With DFT-PBEsol, we obtain for Al4PtRh3 in Pmmm, orthorhombic (at a pressure of 1.5 GPa) a volume of 13.3 Å³/atom. Calculations on AgGeRh2 in P4/mmm, tetragonal with DFT-PBEsol yield a volume of 14.4 Å³/atom. Calculations on chalcopyrite AgInTe2 (+1.5% strain applied along the [110] axis) with r2SCAN+rVV10 yield a volume of 33.6 Å³/atom. In the lab, unstrained AgInTe2 (I-42d) shows a volume of 33.02 Å³/atom (diffraction). Calculations on AlMo5 in P2/m, monoclinic with DFT-PBEsol yield a volume of 15.1 Å³/atom. With PET-MAD-S 1.6 (machine-learned potential), we obtain for Cd4SnSe5 in I4/mmm (-2% uniaxial strain along [110]) a volume of 23.5 Å³/atom. Calculations on Ba2In2O5 in P4/mmm with MACE-MPA-0 (machine-learned potential) yield a volume of 17.3 Å³/atom. In experiments on Ba2In2O5 (Ima2), the volume is 16.97 Å³/atom (diffraction). Calculations on NZnZr3 in Pmmm, orthorhombic with DFT (r2SCAN) yield a volume of 17.7 Å³/atom. Calculations on AlKS3 in Cmc21, orthorhombic with DFT (r2SCAN) yield a volume of 25.3 Å³/atom. Calculations on H2Rb2Te in C2/c, monoclinic (biaxially strained by +1.6% in the (100) plane) with mBEEF yield a volume of 32.2 Å³/atom. With DFT (r2SCAN), we obtain for La2ZrNbGe2 in Immm a volume of 24.6 Å³/atom. With r2SCAN+D3(BJ), we obtain for CO in Pnma (remark: doubtful: two programs disagree under rVV10) a volume of 20.8 Å³/atom. Calculations on Ag2BaGaGe in I-4m2, tetragonal with PET-MAD-S 1.6 (machine-learned potential) yield a volume of 23.9 Å³/atom. With DFT-PBEsol, we obtain for W2IrRu in P4/mmm a volume of 14.6 Å³/atom. With DFT (r2SCAN), we obtain for CaLa2Zn3 in P4/mmm, tetragonal a volume of 25.9 Å³/atom. Calculations on SSeTi in P3m1, trigonal with rVV10 yield a volume of 21.2 Å³/atom. With hybrid DFT (HSE06), we obtain for Al3Mo2 in C2/m, monoclinic a volume of 15.0 Å³/atom. With DFT-PBEsol, we obtain for Mg2Ru3In in Cmmm a volume of 15.3 Å³/atom. Calculations on Mg2N2Sr in P-3m1, trigonal (biaxially strained by +2% in the (0001) plane) with AM05 yield a volume of 14.7 Å³/atom. Calculations on O4SbY in Cmmm, orthorhombic with DFT-PBEsol yield a volume of 13.3 Å³/atom. Calculations on Al3BiInP3 in P3m1, trigonal with DFT (LDA) yield a volume of 23.6 Å³/atom. With PET-OMAD-S (machine-learned potential), we obtain for AgInLaMg in F-43m, cubic a volume of 24.4 Å³/atom. Calculations on SSiZr3 in Cmcm, orthorhombic with MACE-MPA-0 (machine-learned potential) yield a volume of 19.2 Å³/atom. Calculations on Cl6Cs2InK in R-3, rhombohedral with DFT-PBEsol yield a volume of 32.2 Å³/atom. Calculations on AsP3Se2Te2Zr4 in P1, triclinic with MACE-MPA-0 (machine-learned potential) yield a volume of 21.1 Å³/atom. Calculations on CdF6He2Sn in Fm-3m, cubic with hybrid DFT (HSE06) yield a volume of 14.8 Å³/atom. With DFT (LDA), we obtain for Ga2GeN4Zn in Pm, monoclinic a volume of 11.1 Å³/atom. With hybrid DFT (HSE06), we obtain for NbMo2In9 in Fmmm a volume of 20.2 Å³/atom. Calculations on In2Mg2S2Se3 in P-3m1, trigonal with HSE06+D3 yield a volume of 24.4 Å³/atom. With rev-vdW-DF2, we obtain for ordered Ba0.5Sr0.5PtGe3 in Amm2, orthorhombic (-1% strain applied along the [001] axis) a volume of 22.0 Å³/atom. Calculations on B19 MoPt (+0.5% strain applied along the [001] axis) with PET-MAD-S 1.6 (machine-learned potential) yield a volume of 15.2 Å³/atom. Calculations on AsS2Tl in R3m, rhombohedral with DFT-PBEsol yield a volume of 22.1 Å³/atom. Measurements on AsS2Tl (P21/c) find a volume of 25.61 Å³/atom (diffraction). Calculations on BaAu2SiTe4 in I222 with DFT (r2SCAN) yield a volume of 33.7 Å³/atom.